Calculated properties

Task: estimate the r2SCAN+U result for Ti2WO6 in Pmn2_1.
Answer: formation enthalpy -2.85 eV per atom

Task: estimate the DFT (r2SCAN) result for Na3Cu4O8 in C2/m (remark: the magnetic order is undecided).
Answer: net magnetic moment μ 0.07 μB per atom

Q: What does hybrid DFT (HSE06) give for rock-salt BaO in Fm-3m?
A: The theoretical direct band gap is 3.32 eV.
Experiment gives BaO (Fm-3m) a smallest direct gap of 3.98 eV (NaCl type, single crystal, 2 K, direct gap at X point).

Task: estimate the DFT (r2SCAN) result for the (310) surface of Ca2Al2O5 in Ima2 (remark: may be polar).
Answer: surface energy γ 1.64 J/m^2

Q: What does DFT (r2SCAN) give for Mn4FeSiB2 in I4/mcm?
A: The shear modulus G is 135 GPa and the elastic modulus is 324 GPa.

Task: estimate the r2SCAN+rVV10 result for the (10-2) surface of NaTlBr4 in P21/c.
Answer: surface energy γ 0.18 J/m^2

Task: estimate the DFT (r2SCAN) result for MgAu in P4_2/mmc.
Answer: average volume per atom 17.4 A^3/atom
When MgAu (Pm-3m) is measured, the volume is 17.48 Å³/atom (diffraction).

Q: What does DFT (r2SCAN) give for In2MoO6 in P321?
A: The average volume per atom is 12.2 A^3/atom.

Q: What does DFT (r2SCAN) give for Sr13La6O19 in R-3?
A: The net magnetic moment μ is 0.00 μB per atom.

Task: estimate the DFT (r2SCAN) result for Mn3InAl5 in Cmcm (remark: the magnetic order is undecided).
Answer: maximum on-site magnetic moment 3.15 μB, magnetization 0.00 T, modulus of the electron spin polarization P(EF) 0.00 % and energy of the lowest non-ferromagnetic order relative to the ferromagnetic state -24 meV per magnetic atom

Q: What does hybrid DFT (HSE06) give for CuFeVO5 in Pnma?
A: The theoretical direct band gap is 3.20 eV.

Task: estimate the DFT (r2SCAN) result for orthorhombic BaSi2 in Pnma.
Answer: shear modulus G 21 GPa and elastic modulus 51 GPa

Q: What does DFT (r2SCAN) give for Ba2SmMgN3 in P-1?
A: The formation enthalpy is -0.90 eV per atom.

Task: estimate the DFT (r2SCAN) result for Ni2Pd13 in P-1.
Answer: theoretical energy gap 0.00 eV

Q: What does DFT (r2SCAN) give for Zn5N3 in R-3?
A: The average volume per atom is 12.0 A^3/atom.

Q: What does r2SCAN+U give for Ca4Cu3TiO9 in Ima2?
A: The crystallographic density Dx is 4.29 g/cc and the E_hull (compound itself excluded from the hull) is 55 meV/atom.

Task: estimate the DFT (r2SCAN) result for Ta3MoFe8 in R3m.
Answer: formation enthalpy -0.04 eV per atom

Q: What does DFT (r2SCAN) give for Fe3Ni in P4/mmm?
A: The shear modulus G is 82 GPa and the elastic modulus is 215 GPa.

Q: What does hybrid DFT (HSE06) give for Pb2MnSi2O7Br in P4bm?
A: The theoretical direct band gap is 3.90 eV, the crystallographic density Dx is 6.01 g/cc and the E_hull (compound itself excluded from the hull) is 44 meV/atom.

Q: What does DFT-LDA give for V6Rh7Bi7 in R3?
A: The crystallographic density Dx is 10.66 g/cc and the N(EF) is 0.64 per eV per atom.

Task: estimate the the RPA on the volume (on r2SCAN's orbitals) result for V2NiH6 in P2_1/m.
Answer: V_RPA 6.41 A^3/atom

Task: estimate the r2SCAN+rVV10 result for Ga4Bi3As in P-43m.
Answer: net magnetic moment μ 0.00 μB per atom

Q: What does r2SCAN+rVV10 give for CuIn2GeO6 in C2/c?
A: The net magnetic moment μ is 0.00 μB per atom.

Q: What does DFT (r2SCAN) give for MgScTiS4 in Imma (remark: the magnetic order is undecided)?
A: The net magnetic moment μ is 0.14 μB per atom.